Simulation summary

We ran r2SCAN on intermetallic Mg₅AgAu₂ (space group Pbam) and found that its volume is 18.4 Å³/atom.

We ran r2SCAN on Sc2ZrRu3 (space group P4/mmm) and found that its volume is 16.6 Å³/atom.

We ran r2SCAN on HeZn₆O₆ (space group Pm3̄) and found that its volume is 13.4 Å³/atom.

When CsAl3(Se2O5)3(SeO3)2 (space group P-62c) is calculated with r2SCAN, the volume is 15.0 Å³/atom. As measured, it has a volume of 14.72 Å³/atom (293 K, diffraction).

When Na2EuGe6O14 (space group C2) is calculated with r2SCAN, the volume is 12.5 Å³/atom.

When V2Ni8Pt (space group C2/m) is calculated with r2SCAN, the volume is 11.3 Å³/atom.

We ran r²SCAN+rVV10 on InSbBr₆ (space group C2) and found that its volume is 32.3 Å³/atom.

We ran r²SCAN+rVV10 on intermetallic NaHgBi (space group F4̄3m) and found that its volume is 29.4 Å³/atom.